Calculated properties

At the r2SCAN+rVV10 level, Sr$_{8}$PN$_{2}$ [No. 12] shows an average volume per atom of 42.3 Å³/atom. At the DFT-r2SCAN level, ordered Mg$_{1.5}$Zn$_{3.5}$Al [No. 166] shows an average volume per atom of 16.4 Å³/atom. At the DFT-r2SCAN level, intermetallic Nb$_{2}$Ni$_{2}$Ru [No. 127] shows an average volume per atom of 14.1 Å³/atom. At the DFT-r2SCAN level, intermetallic Ca$_{2}$Ir$_{3}$PtGa$_{4}$ [No. 115] shows an average volume per atom of 18.2 Å³/atom. According to r2SCAN+U, La$_{5}$Ti$_{5}$O$_{17}$ (lanthanum titanium oxide) [No. 58] has an average volume per atom of 12.7 Å³/atom. In experiments on La5Ti5O17 (P21/c), the volume is 12.55 Å³/atom (293 K, diffraction). At the r2SCAN+rVV10 level, Ag$_{2}$ZnGeTe$_{4}$ [No. 121] shows an average volume per atom of 30.1 Å³/atom. According to DFT-r2SCAN, intermetallic La$_{2}$YSn [No. 123] has an average volume per atom of 30.7 Å³/atom. According to r2SCAN+rVV10, C$_{8}$H$_{9}$F$_{8}$N$_{4}$NiP [No. 129] has an average volume per atom of 9.7 Å³/atom. According to r2SCAN+rVV10, CrTe2F [R-3m] has an average volume per atom of 26.0 Å³/atom. According to r2SCAN+rVV10, Sr$_{3}$Bi$_{2}$ (tristrontium dibismuthide) [No. 122] has an average volume per atom of 39.4 Å³/atom. According to DFT-r2SCAN, SrPt(PO$_{4}$)$_{2}$ [No. 12] has an average volume per atom of 12.7 Å³/atom. At the r2SCAN+U+rVV10 level, NaCa2TiCl8 [P2/m] shows an average volume per atom of 25.4 Å³/atom. According to DFT-r2SCAN, ThCr2Si2-type RbCo$_{2}$Se$_{2}$ has an average volume per atom of 22.0 Å³/atom. According to DFT-r2SCAN, AgPu(SO$_{4}$)$_{2}$ [No. 12] has an average volume per atom of 14.3 Å³/atom. According to r2SCAN+rVV10, Ba$_{7}$BiS$_{5}$ (barium bismuth sulfide) [No. 63] has an average volume per atom of 35.8 Å³/atom. According to r2SCAN+rVV10, Ac$_{3}$AuSiS$_{7}$ [No. 173] has an average volume per atom of 24.6 Å³/atom. At the DFT-r2SCAN level, L12 NiPt3 [Pm-3m] shows an average volume per atom of 14.3 Å³/atom. At the DFT-r2SCAN level, intermetallic TaMn$_{2}$Al$_{5}$ [No. 139] shows an average volume per atom of 14.5 Å³/atom. At the r2SCAN+rVV10 level, C$_{16}$H$_{14}$CuIN$_{2}$S$_{3}$ [No. 2] shows an average volume per atom of 11.7 Å³/atom. According to DFT-r2SCAN, intermetallic TiRh$_{4}$Zn$_{2}$In [No. 123] has an average volume per atom of 14.3 Å³/atom. According to DFT-r2SCAN, CaLa$_{2}$Pd$_{4}$As$_{4}$ (calcium lanthanum palladium arsenide) [No. 47] has an average volume per atom of 20.8 Å³/atom. According to r2SCAN+rVV10, Tl$_{2}$AgLuCl$_{6}$ (thallium silver lutetium chloride) [No. 2] has an average volume per atom of 27.3 Å³/atom. According to DFT-r2SCAN, Gd$_{16}$Ir$_{4}$In$_{4}$O (gadolinium iridium indium oxide) [No. 216] has an average volume per atom of 25.9 Å³/atom. According to r2SCAN+rVV10, KOsH2Cl8 [P-1] has an average volume per atom of 22.8 Å³/atom. According to DFT-r2SCAN, intermetallic Y$_{5}$MgAl$_{4}$ [No. 123] has an average volume per atom of 24.2 Å³/atom. At the DFT-r2SCAN level, MnAuSe$_{2}$ (manganese gold selenide) [No. 166] shows an average volume per atom of 23.3 Å³/atom. According to r2SCAN+U, CuFeCm$_{2}$O$_{6}$ [No. 14] has an average volume per atom of 11.5 Å³/atom. At the DFT-r2SCAN level, intermetallic Ca$_{2}$LaPt$_{9}$ [No. 166] shows an average volume per atom of 18.6 Å³/atom. At the DFT-r2SCAN level, intermetallic NpNi [No. 227] shows an average volume per atom of 15.0 Å³/atom. According to DFT-r2SCAN, Sr$_{7}$EuIr$_{2}$O$_{12}$ (strontium europium iridium oxide) [No. 155] has an average volume per atom of 14.7 Å³/atom. At the DFT-r2SCAN level, intermetallic Sr$_{2}$MgGa$_{7}$ [No. 115] shows an average volume per atom of 21.4 Å³/atom. At the DFT-r2SCAN level, intermetallic Ca$_{3}$NiGa$_{3}$ [No. 12] shows an average volume per atom of 23.0 Å³/atom.